First-principles data

Task: estimate the PBE+D3(BJ) result for Ruddlesden–Popper Sr3Co2O5Cl2 (under uniaxial strain of -0.75% in the [110] direction).
Answer: mean atomic volume 14.8 Å3/atom
Experiment gives unstrained Sr3Co2O5Cl2 (I4/mmm) a volume of 15.06 Å³/atom (diffraction).

Q: What does RPBE give for Zr3VN4 (Pm-3m, cubic) (+0.5% (001) biaxial strain)?
A: The calculated VBM–CBM gap is 0.00 eV.

Q: What does r2SCAN meta-GGA give for ordered Zr0.5Ti0.5Si (Pmm2, orthorhombic) (under 15 GPa)?
A: The electronic DOS in a window of about ±0.2 eV centered on the Fermi energy is 0.449 states/eV per atom and the average band velocity magnitude at E_F is 5.463 10⁵ m/s.

Task: estimate the DFT (PBEsol) result for WAl3 (I4/mmm) (remark: without LO-TO splitting).
Answer: highest optical phonon frequency at Γ 373 cm-1

Q: What does DFT (PBEsol) give for LuPt2Si2 (I4/mmm, tetragonal)?
A: The electronic DOS in a window of about ±0.2 eV centered on the Fermi energy is 0.591 states/eV per atom.

Task: estimate the rigid-ion Morse (force field) result for Ca2TiZrO6 (P4/mmm).
Answer: mean atomic volume 12.7 Å3/atom

Q: What does EAM (force field) give for Fe2PtNi (Cmmm)?
A: The K_0 is 172 GPa.

Task: estimate the GFN1-xTB (tight binding) result for ordered NiGe0.125Si0.875 (Pm, monoclinic) (remark: doubtful: it relaxed to a cell whose proportions differ from the given one's by over 8%).
Answer: mean atomic volume 13.9 Å3/atom

Task: estimate the vdW-DF-cx result for ScN (P63/mmc, hexagonal).
Answer: electron band mass 0.34 mₑ

Task: estimate the DFT (PBEsol) result for K2MgTiO4 (Pmm2).
Answer: unit-cell edge length a 3.018 Å, lattice constant b 4.455 Å, c 7.470 Å, mass per unit volume 3.545 g/cm^3 and average nearest-neighbor distance ⟨d_NN⟩ 2.100 Å

Q: What does DFT-LDA give for Co (Im-3m)?
A: The mean atomic volume is 10.3 Å3/atom.
Experimentally, Co (Fm-3m) has a volume of 11.13 Å³/atom (diffraction).

Q: What does DFT-LDA give for ordered AlSe0.5S0.5 (P3m1, trigonal) ((0001) in-plane biaxial strain of +1.6%, no out-of-plane cell relaxation)?
A: The calculated minimum direct band gap is 2.017 eV.

Task: estimate the DFT (PBEsol) result for a sheet of Bi2Se3 (+1.6% in-plane biaxial strain).
Answer: electron affinity χ 4.67 eV

Q: What does DFT (PBEsol) give for LaSO (Cmce, orthorhombic) (under uniaxial strain of -1.5% in the [100] direction)?
A: The electron band mass is 0.63 mₑ.

Q: What does r2SCAN meta-GGA give for MnP-type NiSi (+1% (001) biaxial strain)?
A: The mean atomic volume is 12.0 Å3/atom.
As measured, unstrained NiSi (Pnma) has a volume of 12.15 Å³/atom (diffraction).

Q: What does PET-OMat-S (machine-learned potential) give for ZrMnNi2 (Amm2, orthorhombic) (remark: without LO-TO splitting)?
A: The highest optical phonon frequency at Γ is 255 cm-1.

Q: What does DFT (PBEsol) give for Ba2In2O5 (Ima2, orthorhombic) (under uniaxial strain of -1% in the [100] direction)?
A: The first-shell In bond distance (max.) is 2.283 Å and the mean ε_trans is 0.391 %.

Q: What does DFT (PBEsol) give for KH2PO3S (Cm, monoclinic) (+0.5% (010) biaxial strain) (remark: doubtful)?
A: The directionally averaged hole effective mass (harmonic mean) is 7.739 mₑ.

Task: estimate the r2SCAN meta-GGA result for SiO2 (Ima2) (+1.5% biaxial strain in the (001) plane, other dimensions held) (remark: doubtful).
Answer: directionally averaged hole effective mass (harmonic mean) 4.445 mₑ

Task: estimate the PET-MAD-S 1.6 (machine-learned potential) result for NbWMoSi6 (Fmm2, orthorhombic) (+1.6% (001) biaxial strain).
Answer: mean atomic volume 14.0 Å3/atom

Q: What does DFT (PBEsol) give for ScTi3C4 (Cmmm) (+3% biaxial strain in the (010) plane, other dimensions held)?
A: The average nearest-neighbor distance ⟨d_NN⟩ is 2.172 Å, the min. Sc–1NN distance is 2.231 Å and the first-shell Sc bond distance (max.) is 2.305 Å.

Q: What does DFT (PBEsol) give for Ge2CO6 (C2, monoclinic)?
A: The min. C–1NN distance is 1.396 Å and the first-shell C bond distance (max.) is 1.397 Å.

Task: estimate the DFT (PBE) result for Mn2V4Si5 (Ibam).
Answer: unit-cell edge length a 7.323 Å, lattice constant b 16.42 Å and c 4.808 Å

Task: estimate the r2SCAN+rVV10 result for MnFeNi6 (Cmmm).
Answer: electronic DOS in a window of about ±0.4 eV centered on the Fermi energy 0.491 states/eV per atom, spin polarization ratio near the Fermi energy -37.73 % and largest atomic spin magnetic moment 3.497 Bohr magnetons